Compound, Symmetry, Case, Method, Remark, Atomic volume [A^3/atom], expt.
orthorhombic Nb5Ir7, No. 25, "ε_[010] = -2.4%, uniaxial", r2SCAN meta-GGA, -, 15.5, -
triclinic PdO2F2, No. 2, at p = 1 GPa, rev-vdW-DF2, -, 12.4, -
orthorhombic LuSe2, No. 59, -, PET-OMat-S (machine-learned potential), -, 21.9, -
Rb2AgF5, P4/mmm, -, DFT-LDA, -, 17.0, -
orthorhombic Mn2Ga2AlIn, No. 25, "Pmm2 configuration, 100% heteroatomic pairs", DFT (PBEsol), -, 16.6, -
CsOsBr6, R-3m, at 4 GPa, MACE-MPA-0 (machine-learned potential), -, 31.0, -
orthorhombic Mg6SiGe3, No. 38, -, r2SCAN meta-GGA, -, 19.5, -
hexagonal YPd2Al3, No. 191, -, r²SCAN-L, -, 17.5, -
trigonal PtNi7Ge4, No. 164, -, r²SCAN+rVV10, -, 11.8, -
tetragonal CoPtAg2Al4, No. 99, -, DFT (PBEsol), -, 14.4, -
C5H9NO3S, P1, at 3 GPa, rVV10, -, 8.1, "C5H9NO3S (P1) at ambient pressure: volume 9.70 Å³/atom (298 K, diffraction)"
monoclinic Bi2GaS4Cl, No. 12, at p = 1.5 GPa, HSE06 hybrid DFT, -, 22.7, -
MgRh4CoGa2, P4/mmm, -, r2SCAN meta-GGA, -, 13.5, -
triclinic C6H6AlIO2, No. 2, at p = 1 GPa, HSE06+D3, -, 11.5, -
MnCo7, Fm-3m, at 3 GPa, DFT (PBEsol), -, 10.2, -
trigonal MgAl2GeO6, No. 164, -, r²SCAN+D3(BJ), -, 10.4, -
monoclinic C3H5AuFAs, No. 11, -, r²SCAN+D3(BJ), -, 9.5, -
tetragonal MgRh2CoC, No. 123, -, DFT (PBEsol), -, 12.1, -
rhombohedral YLuO3, No. 167, -, DFT (PBEsol), -, 13.8, -
tetragonal Pb2TiO4, No. 139, at p = 12 GPa, DFT-LDA, -, 12.7, -
CoNi2In, I-4m2, -, SevenNet-l3i5 (machine-learned potential), doubtful: it relaxed to a cell whose proportions differ from the given one's by over 8%, 13.0, -
cubic Sb2Ga2PAs3, No. 216, -, BEEF-vdW, -, 29.4, -
AgAlSiSe4, I-4, -, r2SCAN meta-GGA, -, 24.8, -
monoclinic B3AlN2As2, No. 6, -, r2SCAN meta-GGA, -, 11.0, -
tetragonal Cu2ZnGeTe4, No. 82, "ε_[001] = +1%, uniaxial", PBEsol+D3(BJ)+U, -, 25.5, -
orthorhombic BaSrGa2H10, No. 44, -, r2SCAN meta-GGA, -, 13.0, -
monoclinic Ag2HgSiS3Se, No. 8, -, r2SCAN meta-GGA, -, 23.1, -
CuCo5, Cmmm, -, HISS, -, 12.2, -
tetragonal TlCuSe, No. 129, -, BEEF-vdW, -, 24.8, -
IrCu4Ag4, I4/mmm, -, PET-OMat-S (machine-learned potential), -, 14.8, -
Ni8Zr5Ti3, I4/mmm, -, PET-MAD-S 1.6 (machine-learned potential), -, 15.3, -
epsilon-TiO, -, "(0001) biaxial strain, ε = +0.75%", r2SCAN meta-GGA, -, 10.4, unstrained TiO (Fm-3m): volume 9.11 Å³/atom (diffraction)